NiCu2Au5 (P4/mmm), (112) surface, no spin
functional: r2SCAN
work function: 5.1 eV

AsGaGe₂ (Pmn2₁)
functional: r2SCAN
bulk modulus: 70 GPa

Ba₂NbO₆Zr (P3̄)
functional: r2SCAN
electronic permittivity by r2SCAN: 5.34

chalcopyrite BeGeP₂, (001) surface plane
functional: r2SCAN
surface energy: 1.2 J/m²

AsBeGeP (Cc)
functional: G0W0 with spin-orbit coupling
calculated band gap: 1.5 eV

BPd₄ (Fdd2)
functional: r2SCAN
shear modulus: 47 GPa
Young's modulus: 130 GPa

ClCuO₂Sr₂ (R3̄m), (0001) surface plane, another cut
functional: r2SCAN
remark: may be polar
surface energy: 1.5 J/m²

KMoSe₃₂Sn₃₀ (P1)
functional: r2SCAN+rVV10
shear modulus: 18 GPa
Young's modulus: 44 GPa

MgRb₂Se₂SiTe₂ (P4̄2₁m)
functional: r2SCAN+rVV10
density: 4.23 g/cm³
energy above competing phases: 22 meV/atom
cohesive energy: 3.38 eV/atom

TlBiSi2O6 (P-1)
functional: r2SCAN
magnetic moment: 0.0 μB per atom

Ca₂GeHfO₆ (P2₁/c)
functional: HSE06
static dielectric constant: 21

Li2Al2VO5 (P-1)
functional: r2SCAN+U
formation energy: -2.8 eV per atom

TiNiRh2 (P42/mmc)
functional: r2SCAN
volume: 13 Å³ per atom

CuO₂ (Pbca)
functional: r2SCAN+U
volume: 10 Å³ per atom
measured: CuO2 (Fmmm): volume = 18.93 Å³/atom (diffraction)

Be₂HgTe₃ (Imm2), point defect Hᵢ
functional: r2SCAN+rVV10, against HSE06's band edges
defect's donor level, below the conduction-band bottom: 1.30 eV
defect's acceptor level, above the valence-band top: 0.61 eV
defect's deepest level, from the nearer band edge: 0.61 eV
formation energy of interstitial H⁺ at the valence-band top: 1.31 eV

B₄Ba₂In₅N₄ (P6̄m2)
functional: PBEsol
volume: 19 Å³ per atom

pyrochlore Hf₂La₂O₇
functional: HSE06
calculated least direct gap: 5.98 eV

Ra2P2S6 (P31m)
functional: r2SCAN+rVV10
shear modulus: 14 GPa
Young's modulus: 35 GPa

rhombohedral LaAlO3 (R-3c)
functional: DD-RSH-CAM with spin-orbit coupling
calculated excess of the least direct gap over the band gap by DD-RSH-CAM: 0.01 eV

Er₆Pd₂Pt (P6̄2m), (0001) surface plane
functional: r2SCAN+rVV10
surface energy: 1.3 J/m²

ordered KGa₀.₅Al₀.₅Te₂ (I4̄2m), (100) surface plane
functional: r2SCAN+rVV10
surface energy: 0.3 J/m²

BaIrGa3 (Imma)
functional: r2SCAN
volume: 22 Å³ per atom

ordered Ba₀.₇₅Sr₂.₂₅BiBr₃ (Pmmm)
functional: HSE06
calculated least direct gap: 1.72 eV
calculated band gap with spin-orbit coupling: 1.36 eV
density: 4.35 g/cm³
energy above competing phases: 49 meV/atom

BaLaZr2SbO5 (P4/nmm)
functional: r2SCAN
formation energy: -3.1 eV per atom